Computed values

Calculations on InNi₉Sb₂ (#164) with AM05 (remark: doubtful: it includes the strain energy of another functional's geometry) yield an energy of formation of -0.20 eV/atom.

Calculations on YCs₂SbTe₄ (#10) with r2SCAN yield a density of 5.127 g/cm³, a mean distance to the nearest neighbour of 3.291 Å, a lattice constant a of 7.919 Å, a lattice constant b of 4.542 Å, a lattice constant c of 9.259 Å and a β of the conventional cell of 106.3 °.

With PET-OMat-S+D3(BJ) (machine-learned potential), we obtain for Se (#12) (remark: without LO-TO splitting) a top optical phonon of 364 cm-1. Measurements on Se (chain-structured selenium, P3121) find a highest zone-centre phonon of 236 cm⁻¹ (powder, Raman spectroscopy).

With AM05, we obtain for ordered BaS₀.₅Se₀.₅ (#123) a computed smallest direct gap of 2.086 eV.

Calculations on InAuSc₂ (#123) (pressurized to 0.5 GPa) with TASK yield a computed band gap of 0.00 eV.

Calculations on HfSnGe2O8 (P2/m) with r2SCAN yield a volume of 10.8 Å³/atom.

Calculations on Zr₂La₂O₅Te₂ (#139) with MACE-MPA-0+D3(BJ) (machine-learned potential) (remark: doubtful: it relaxed to a cell whose proportions differ from the given one's by over 8%) yield a lowest optical phonon at the zone centre (negative if imaginary) of 47.35 cm⁻¹.

Calculations on Ga₄MgAs₄Se (#160) with PBEsol yield a hole mass (harmonic mean over directions) of 0.086 m_e.